First-principles data

Formula, Space group, Functional, Remark, Result, lab value
zinc manganese sulfide (ZnMnS2), No. 26, HSE06, without scattering by spins, "κ_lat (a axis, 300 K, HSE06 BTE) 22.47 W/(m K); b-axis lattice thermal conductivity at 300 K (HSE06, phonon BTE) 19.23 W/(m K); phonon thermal conductivity along c at 300 K from Boltzmann transport calculations with the HSE06 hybrid functional 20.49 W/(m K); average isotopically pure lattice thermal conductivity at 300 K (BTE, HSE06) 21.39 W/(m K); maximum directional lattice thermal conductivity κ_lat at T = 300 K (BTE with HSE06 force constants) 22.47 W/(m K)", -
scandium tantalum oxide (ScTa3O6), No. 193, HSE06, -, "κ_lat (a axis, 300 K, HSE06 BTE) 50.96 W/(m K); b-axis lattice thermal conductivity at 300 K (HSE06, phonon BTE) 50.96 W/(m K); phonon thermal conductivity along c at 300 K from Boltzmann transport calculations with the HSE06 hybrid functional 9.92 W/(m K); phonon MFP at 50% of cumulative κ_L at 300 K from the HSE06 Boltzmann transport equation 91.2 nm; average isotopically pure lattice thermal conductivity at 300 K (BTE, HSE06) 37.31 W/(m K); four-phonon scattering rate normalized to the total rate for heat-carrying phonons at 300 K (BTE at the HSE06 level) 2.9 %", -
6H-GaP, P63mc, HSE06, -, "κ_lat (a axis, 300 K, HSE06 BTE) 99.32 W/(m K); b-axis lattice thermal conductivity at 300 K (HSE06, phonon BTE) 99.32 W/(m K); phonon thermal conductivity along c at 300 K from Boltzmann transport calculations with the HSE06 hybrid functional 73.62 W/(m K); phonon MFP at 50% of cumulative κ_L at 300 K from the HSE06 Boltzmann transport equation 913.1 nm; average isotopically pure lattice thermal conductivity at 300 K (BTE, HSE06) 99.22 W/(m K); four-phonon scattering rate normalized to the total rate for heat-carrying phonons at 300 K (BTE at the HSE06 level) 16.0 %", "GaP (cubic, F-43m): thermal conductivity = 75.2 W/(m K) (298 K)"
GePS, No. 52, HSE06+D3, -, "κ_lat (a axis, 300 K, HSE06 BTE) 9.09 W/(m K); b-axis lattice thermal conductivity at 300 K (HSE06, phonon BTE) 10.27 W/(m K); phonon thermal conductivity along c at 300 K from Boltzmann transport calculations with the HSE06 hybrid functional 1.57 W/(m K); four-phonon scattering rate normalized to the total rate for heat-carrying phonons at 300 K (BTE at the HSE06 level) 12.3 %; maximum directional lattice thermal conductivity κ_lat at T = 300 K (BTE with HSE06 force constants) 10.27 W/(m K); phonon MFP at 50% of cumulative κ_L at 300 K from the HSE06 Boltzmann transport equation 58.9 nm", -
palladium gallium oxide (Pd2Ga2O7), No. 10, HSE06, -, "κ_lat (a axis, 300 K, HSE06 BTE) 4.83 W/(m K); b-axis lattice thermal conductivity at 300 K (HSE06, phonon BTE) 17.06 W/(m K); phonon thermal conductivity along c at 300 K from Boltzmann transport calculations with the HSE06 hybrid functional 6.27 W/(m K); phonon MFP at 50% of cumulative κ_L at 300 K from the HSE06 Boltzmann transport equation 46.1 nm; average isotopically pure lattice thermal conductivity at 300 K (BTE, HSE06) 9.45 W/(m K); four-phonon scattering rate normalized to the total rate for heat-carrying phonons at 300 K (BTE at the HSE06 level) 9.4 %", -
ZnAlON, No. 33, HSE06, -, "κ_lat (a axis, 300 K, HSE06 BTE) 15.03 W/(m K); b-axis lattice thermal conductivity at 300 K (HSE06, phonon BTE) 15.72 W/(m K); phonon thermal conductivity along c at 300 K from Boltzmann transport calculations with the HSE06 hybrid functional 19.76 W/(m K); phonon MFP at 50% of cumulative κ_L at 300 K from the HSE06 Boltzmann transport equation 206.3 nm; average isotopically pure lattice thermal conductivity at 300 K (BTE, HSE06) 17.15 W/(m K); four-phonon scattering rate normalized to the total rate for heat-carrying phonons at 300 K (BTE at the HSE06 level) 7.6 %", -
marcasite FeS2, Pnnm, HSE06, -, "κ_lat (a axis, 300 K, HSE06 BTE) 67.59 W/(m K); b-axis lattice thermal conductivity at 300 K (HSE06, phonon BTE) 72.53 W/(m K); phonon thermal conductivity along c at 300 K from Boltzmann transport calculations with the HSE06 hybrid functional 91.92 W/(m K); phonon MFP at 50% of cumulative κ_L at 300 K from the HSE06 Boltzmann transport equation 78.8 nm; average isotopically pure lattice thermal conductivity at 300 K (BTE, HSE06) 85.44 W/(m K); four-phonon scattering rate normalized to the total rate for heat-carrying phonons at 300 K (BTE at the HSE06 level) 3.8 %", "FeS2 (Pa-3): thermal conductivity = 47.8 W/(m K) (single crystal, 295 K); FeS2 (pyrite, Pa-3): thermal conductivity = 37.9 W/(m K) (273 K)"
calcium ruthenium oxide (CaRuO4), No. 60, HSE06, without scattering by spins, "κ_lat (a axis, 300 K, HSE06 BTE) 2.63 W/(m K); b-axis lattice thermal conductivity at 300 K (HSE06, phonon BTE) 1.92 W/(m K); phonon thermal conductivity along c at 300 K from Boltzmann transport calculations with the HSE06 hybrid functional 3.59 W/(m K); average isotopically pure lattice thermal conductivity at 300 K (BTE, HSE06) 2.73 W/(m K); maximum directional lattice thermal conductivity κ_lat at T = 300 K (BTE with HSE06 force constants) 3.59 W/(m K)", -
MnCO3, P2/c, HSE06, without scattering by spins, "κ_lat (a axis, 300 K, HSE06 BTE) 3.86 W/(m K); b-axis lattice thermal conductivity at 300 K (HSE06, phonon BTE) 3.50 W/(m K); phonon thermal conductivity along c at 300 K from Boltzmann transport calculations with the HSE06 hybrid functional 3.77 W/(m K); average isotopically pure lattice thermal conductivity at 300 K (BTE, HSE06) 3.78 W/(m K); maximum directional lattice thermal conductivity κ_lat at T = 300 K (BTE with HSE06 force constants) 4.22 W/(m K)", "MnCO3 (R-3c): thermal conductivity = 3.85 W/(m K) (polycrystal, 97% dense, 304 K, measured on a machined disk)"
magnesium vanadium oxide (Mg4V2O9), No. 165, HSE06, -, "κ_lat (a axis, 300 K, HSE06 BTE) 4.70 W/(m K); b-axis lattice thermal conductivity at 300 K (HSE06, phonon BTE) 4.70 W/(m K); phonon thermal conductivity along c at 300 K from Boltzmann transport calculations with the HSE06 hybrid functional 5.36 W/(m K); phonon MFP at 50% of cumulative κ_L at 300 K from the HSE06 Boltzmann transport equation 23.7 nm; average isotopically pure lattice thermal conductivity at 300 K (BTE, HSE06) 4.94 W/(m K); four-phonon scattering rate normalized to the total rate for heat-carrying phonons at 300 K (BTE at the HSE06 level) 11.1 %", -
vanadium sulfide (VS), No. 194, HSE06, without scattering by spins, "κ_lat (a axis, 300 K, HSE06 BTE) 24.02 W/(m K); b-axis lattice thermal conductivity at 300 K (HSE06, phonon BTE) 24.02 W/(m K); phonon thermal conductivity along c at 300 K from Boltzmann transport calculations with the HSE06 hybrid functional 27.15 W/(m K); average isotopically pure lattice thermal conductivity at 300 K (BTE, HSE06) 25.20 W/(m K); maximum directional lattice thermal conductivity κ_lat at T = 300 K (BTE with HSE06 force constants) 27.15 W/(m K)", -
CuFeS2, I-42d, HSE06, without scattering by spins, "κ_lat (a axis, 300 K, HSE06 BTE) 8.86 W/(m K); b-axis lattice thermal conductivity at 300 K (HSE06, phonon BTE) 8.86 W/(m K); phonon thermal conductivity along c at 300 K from Boltzmann transport calculations with the HSE06 hybrid functional 9.33 W/(m K); average isotopically pure lattice thermal conductivity at 300 K (BTE, HSE06) 9.06 W/(m K); maximum directional lattice thermal conductivity κ_lat at T = 300 K (BTE with HSE06 force constants) 9.33 W/(m K)", "thermal conductivity = 5.7 W/(m K) (300 K), thermal conductivity = 6.7 W/(m K) (polycrystal, 98% dense, 323 K, less the electrons' part, laser flash)"
Rh2O3(II), -, HSE06, -, "κ_lat (a axis, 300 K, HSE06 BTE) 47.17 W/(m K); b-axis lattice thermal conductivity at 300 K (HSE06, phonon BTE) 58.95 W/(m K); phonon thermal conductivity along c at 300 K from Boltzmann transport calculations with the HSE06 hybrid functional 58.02 W/(m K); phonon MFP at 50% of cumulative κ_L at 300 K from the HSE06 Boltzmann transport equation 137.3 nm; average isotopically pure lattice thermal conductivity at 300 K (BTE, HSE06) 54.95 W/(m K); four-phonon scattering rate normalized to the total rate for heat-carrying phonons at 300 K (BTE at the HSE06 level) 1.3 %", -
beta-HfMo2O8, C2/c, HSE06, -, "κ_lat (a axis, 300 K, HSE06 BTE) 2.58 W/(m K); b-axis lattice thermal conductivity at 300 K (HSE06, phonon BTE) 1.95 W/(m K); phonon thermal conductivity along c at 300 K from Boltzmann transport calculations with the HSE06 hybrid functional 2.58 W/(m K); phonon MFP at 50% of cumulative κ_L at 300 K from the HSE06 Boltzmann transport equation 13.6 nm; average isotopically pure lattice thermal conductivity at 300 K (BTE, HSE06) 2.48 W/(m K); four-phonon scattering rate normalized to the total rate for heat-carrying phonons at 300 K (BTE at the HSE06 level) 21.3 %", -
copper scandium oxide (Cu3ScO6), No. 65, HSE06, "without scattering by spins, k-mesh untested", "κ_lat (a axis, 300 K, HSE06 BTE) 10.93 W/(m K); b-axis lattice thermal conductivity at 300 K (HSE06, phonon BTE) 9.89 W/(m K); phonon thermal conductivity along c at 300 K from Boltzmann transport calculations with the HSE06 hybrid functional 11.26 W/(m K); average isotopically pure lattice thermal conductivity at 300 K (BTE, HSE06) 10.73 W/(m K); maximum directional lattice thermal conductivity κ_lat at T = 300 K (BTE with HSE06 force constants) 11.26 W/(m K)", -
Zn4OS3, No. 215, HSE06, -, "κ_lat (a axis, 300 K, HSE06 BTE) 21.01 W/(m K); b-axis lattice thermal conductivity at 300 K (HSE06, phonon BTE) 21.01 W/(m K); phonon thermal conductivity along c at 300 K from Boltzmann transport calculations with the HSE06 hybrid functional 21.01 W/(m K); phonon MFP at 50% of cumulative κ_L at 300 K from the HSE06 Boltzmann transport equation 241.7 nm; average isotopically pure lattice thermal conductivity at 300 K (BTE, HSE06) 21.86 W/(m K); four-phonon scattering rate normalized to the total rate for heat-carrying phonons at 300 K (BTE at the HSE06 level) 15.8 %", -
BN, No. 194, HSE06+D3, -, "κ_lat (a axis, 300 K, HSE06 BTE) 301.19 W/(m K); b-axis lattice thermal conductivity at 300 K (HSE06, phonon BTE) 301.19 W/(m K); phonon thermal conductivity along c at 300 K from Boltzmann transport calculations with the HSE06 hybrid functional 4.84 W/(m K); four-phonon scattering rate normalized to the total rate for heat-carrying phonons at 300 K (BTE at the HSE06 level) 8.2 %; maximum directional lattice thermal conductivity κ_lat at T = 300 K (BTE with HSE06 force constants) 301.19 W/(m K); phonon MFP at 50% of cumulative κ_L at 300 K from the HSE06 Boltzmann transport equation 81.3 nm", "BN (hexagonal, P63/mmc): thermal conductivity = 400 W/(m K) (in the basal plane, 298 K, bulk, approximate), thermal conductivity = 1.7 W/(m K) (polycrystal, along c, 298 K, pyrolytic BN, textured)"
magnesium tin oxide (Mg2Sn3O8), No. 186, HSE06, -, "κ_lat (a axis, 300 K, HSE06 BTE) 13.70 W/(m K); b-axis lattice thermal conductivity at 300 K (HSE06, phonon BTE) 13.70 W/(m K); phonon thermal conductivity along c at 300 K from Boltzmann transport calculations with the HSE06 hybrid functional 6.67 W/(m K); phonon MFP at 50% of cumulative κ_L at 300 K from the HSE06 Boltzmann transport equation 99.9 nm; average isotopically pure lattice thermal conductivity at 300 K (BTE, HSE06) 11.74 W/(m K); four-phonon scattering rate normalized to the total rate for heat-carrying phonons at 300 K (BTE at the HSE06 level) 2.9 %", -
iron chromium oxide (FeCrO3), No. 148, HSE06, without scattering by spins, "κ_lat (a axis, 300 K, HSE06 BTE) 15.38 W/(m K); b-axis lattice thermal conductivity at 300 K (HSE06, phonon BTE) 15.38 W/(m K); phonon thermal conductivity along c at 300 K from Boltzmann transport calculations with the HSE06 hybrid functional 15.36 W/(m K); average isotopically pure lattice thermal conductivity at 300 K (BTE, HSE06) 15.43 W/(m K); maximum directional lattice thermal conductivity κ_lat at T = 300 K (BTE with HSE06 force constants) 15.38 W/(m K)", -
chromium fluoride (CrF2), No. 60, HSE06, without scattering by spins, "κ_lat (a axis, 300 K, HSE06 BTE) 5.22 W/(m K); b-axis lattice thermal conductivity at 300 K (HSE06, phonon BTE) 8.75 W/(m K); phonon thermal conductivity along c at 300 K from Boltzmann transport calculations with the HSE06 hybrid functional 1.55 W/(m K); average isotopically pure lattice thermal conductivity at 300 K (BTE, HSE06) 5.18 W/(m K); maximum directional lattice thermal conductivity κ_lat at T = 300 K (BTE with HSE06 force constants) 8.75 W/(m K)", -
MgSnP2, I-42d, HSE06, -, "κ_lat (a axis, 300 K, HSE06 BTE) 19.15 W/(m K); b-axis lattice thermal conductivity at 300 K (HSE06, phonon BTE) 19.15 W/(m K); phonon thermal conductivity along c at 300 K from Boltzmann transport calculations with the HSE06 hybrid functional 22.43 W/(m K); phonon MFP at 50% of cumulative κ_L at 300 K from the HSE06 Boltzmann transport equation 263.2 nm; average isotopically pure lattice thermal conductivity at 300 K (BTE, HSE06) 21.48 W/(m K); four-phonon scattering rate normalized to the total rate for heat-carrying phonons at 300 K (BTE at the HSE06 level) 7.6 %", -
magnesium tin oxide (MgSn2O3), No. 62, HSE06, -, "κ_lat (a axis, 300 K, HSE06 BTE) 1.63 W/(m K); b-axis lattice thermal conductivity at 300 K (HSE06, phonon BTE) 3.55 W/(m K); phonon thermal conductivity along c at 300 K from Boltzmann transport calculations with the HSE06 hybrid functional 1.86 W/(m K); phonon MFP at 50% of cumulative κ_L at 300 K from the HSE06 Boltzmann transport equation 8.9 nm; average isotopically pure lattice thermal conductivity at 300 K (BTE, HSE06) 2.37 W/(m K); four-phonon scattering rate normalized to the total rate for heat-carrying phonons at 300 K (BTE at the HSE06 level) 23.4 %", -
rubidium scandium sulfide (RbScS2), No. 166, HSE06, -, "κ_lat (a axis, 300 K, HSE06 BTE) 5.19 W/(m K); b-axis lattice thermal conductivity at 300 K (HSE06, phonon BTE) 5.19 W/(m K); phonon thermal conductivity along c at 300 K from Boltzmann transport calculations with the HSE06 hybrid functional 3.37 W/(m K); phonon MFP at 50% of cumulative κ_L at 300 K from the HSE06 Boltzmann transport equation 14.6 nm; average isotopically pure lattice thermal conductivity at 300 K (BTE, HSE06) 4.61 W/(m K); four-phonon scattering rate normalized to the total rate for heat-carrying phonons at 300 K (BTE at the HSE06 level) 8.7 %", -
thallium lead vanadium oxide (Tl2PbVO4), No. 62, HSE06, without scattering by spins, "κ_lat (a axis, 300 K, HSE06 BTE) 0.45 W/(m K); b-axis lattice thermal conductivity at 300 K (HSE06, phonon BTE) 1.63 W/(m K); phonon thermal conductivity along c at 300 K from Boltzmann transport calculations with the HSE06 hybrid functional 0.42 W/(m K); average isotopically pure lattice thermal conductivity at 300 K (BTE, HSE06) 0.84 W/(m K); maximum directional lattice thermal conductivity κ_lat at T = 300 K (BTE with HSE06 force constants) 1.63 W/(m K)", -